DFT results

At the PBE0 level, K2NaAlAs2 (Ibam) shows an atomic volume of 27.3 Å3/atom. According to r²SCAN+rVV10, a (210)-oriented orthorhombic La₂ZnO₄ surface (Pnma) has a surface energy γ of 0.81 J/m^2. At the r2SCAN level, the (110) surface of tetragonal FeTaO₄ (iron(III) tantalate) (I4₁md) shows a surface energy γ of 1.12 J/m^2. According to r2SCAN, tetragonal NaFe₄₇Ge₁₆ (I4/mmm) has a bulk modulus B of 157 GPa. According to rev-vdW-DF2, monoclinic ZrNb₂Te₆ (C2/m) has a magnetic moment per atom of 0.00 μB per atom. According to r2SCAN, tetragonal Ta₄Pd (P4/nmm) has a magnetic moment per atom of 0.00 μB per atom. At the r²SCAN+U (on a learned potential's structures, which DFT didn't relax again where its forces were small, with any size correction from that potential's own relaxations) level, majindeite (Mg₂Mo₃O₈) (remark: here with no correction for the supercell's size) shows a copper interstitial migration energy along the most favorable pathway of 0.63 eV. At the r2SCAN level, the (001) surface of Zr2SiAsTe2 (P-4m2) shows a work function Φ of 4.59 eV. According to G₀W₀@r²SCAN, tetragonal Mg₂HgCdS₄ (I4̄2m) (start: r²SCAN) has a lowest direct QP gap from one-shot GW starting from r2SCAN of 3.07 eV and an E_g,dir − E_g (G0W0 on r2SCAN) of 0.00 eV. At the r²SCAN+rVV10 level, Cu2InAlSe2S2 (P1) shows a ρ of 4.84 g/cm3, an energy relative to competing phases of 41 meV/atom and a cohesive energy per atom of 3.98 eV per atom. According to r2SCAN, Mg2TiRh3 (Cmmm) has a transport spin polarisation P_t (negative for minority spin) of 0.00 %, a min. plasma freq. over all directions of 4.35 eV, a largest plasma energy ħω_p along any direction of 4.51 eV, a ρλ product of 15.7 10⁻¹⁶ Ω m², a best-axis ρλ product of 15.6 10⁻¹⁶ Ω m² and a ρλ along the worst axis of 16.0 10⁻¹⁶ Ω m². Experimentally, TiBr4 (Pa-3) has a volume of 35.67 Å³/atom (diffraction). At the r²SCAN+rVV10 level, TiBr4 (P21/c) shows an atomic volume of 34.0 Å3/atom. According to r2SCAN, tetragonal Sc₃InS₆ (I4₁/amd) has a bulk modulus B of 60 GPa. According to r2SCAN, Ca3Ti2O7 (Cmc21) has an ε_∞ (r2SCAN) of 4.88. According to DD-r²SCANH with spin-orbit coupling, monoclinic PbZrO₄ (P2/c) has a bandgap difference (lowest direct − fundamental, DD-r2SCANH) of 0.17 eV. At the PBEsol level, a (110)-oriented antiperovskite La₃AlN surface (Pm3̄m) shows a surface energy γ of 1.05 J/m^2. According to r2SCAN, Er3Zn7Ga4 (C2/m) (remark: 4f moments left out) has a magnetic moment per atom of 0.00 μB per atom. At the r2SCAN level, Sc2CO (R-3m) shows a γ (most stable face and termination) of 1.29 J/m^2 and a work function ϕ of the energetically favoured termination of the easiest-to-form crystal face of 3.30 eV. According to r2SCAN, tetragonal W₃B₂ (I4₁/amd) has a magnetic moment per atom of 0.00 μB per atom. At the derived from HSE06, and from the study of doping limits (r²SCAN+rVV10, against HSE06's band edges) level, trigonal Ca₃Cu₂Sn₂P₄ (P3̄m1) shows an energy difference between the n-type and p-type doping limits of 1.27 eV. At the r²SCAN+rVV10 level, tetragonal Pb₂OF₂ (P4₂/nmc) shows an enthalpy of formation of -2.06 eV per atom. At the the study of doping limits (r²SCAN+rVV10, against HSE06's band edges) level, trigonal MgZnSeS (P3m1) shows an n-type doping limit below the conduction band minimum of 0.03 eV and a Fermi-level limit for hole doping, measured upward from the top of the valence band of -0.22 eV. According to r²SCANh, trigonal Ag₈Al₇MoO₁₆ (P3̄m1) has a calculated E_gap of 1.03 eV. At the vdW-DF3-opt2 level, Sb2Te2S (R-3m) shows an atomic volume of 29.6 Å3/atom.